At the r2SCANh level, Ba2GeO4 in Fddd shows a calculated direct band gap of 5.196 eV.
According to HSE06@PBE, NaSbN2 in R-3m, rhombohedral has a calculated direct band gap of 2.965 eV.
At the HSE06 level, Zn3CdMgSe5 in R3m, rhombohedral (on the lattice of MgCdZn3S5) shows a calculated direct band gap of 2.606 eV.
According to WC, Be2LiNaAs2 in P-3m1, trigonal (on the lattice of NaLiBe2P2) has a calculated direct band gap of 1.909 eV.
At the HSE06 level, Hg2CdMg3Te6 in C2/m, monoclinic shows a calculated direct band gap of 1.759 eV.
At the HSE06 level, ordered In0.2Al0.8N in I-4m2, tetragonal shows a calculated direct band gap of 3.487 eV, a Voigt–Reuss–Hill shear modulus of 107.4 GPa, a VRH Young's modulus of 272.6 GPa, a C11 of 380.7 GPa, a C12 of 54.53 GPa and a C13 of 157.7 GPa. Measurements on In0.2Al0.8N (alloy, P63mc) find a band gap of 4.44 eV (film, in the basal plane, 300 K, spectroscopic ellipsometry).
According to HSE06, ZnCd4SSe4 in Imm2 (+3% shear strain between [100] and [010]) has a calculated direct band gap of 1.597 eV, a total energy per atom referenced to zero strain of 0.862 meV atom⁻¹ and a shearing stress of 0.341 GPa.
According to HSE06, CdHgZn2S4 in R3m has a calculated direct band gap of 1.652 eV.
According to HSE12, barium orthostannate in Pbam, orthorhombic (on the lattice of Ba2PtO4) has a calculated direct band gap of 4.729 eV.
According to DD-r2SCANH, BiLiS2 in R-3m, rhombohedral (+1.5% biaxial strain in the (0001) plane, other dimensions held) has a calculated direct band gap of 2.165 eV.
At the HSEsol level, cubic perovskite potassium magnesium fluoride (+1.12% shear strain between [001] and [110]) shows a calculated direct band gap of 9.837 eV, a total energy per atom referenced to zero strain of 0.247 meV atom⁻¹ and a shearing stress of 0.561 GPa.
According to GW (G0W0@r2SCAN), calcium selenogallate in P-42m, tetragonal has a calculated direct band gap of 2.643 eV.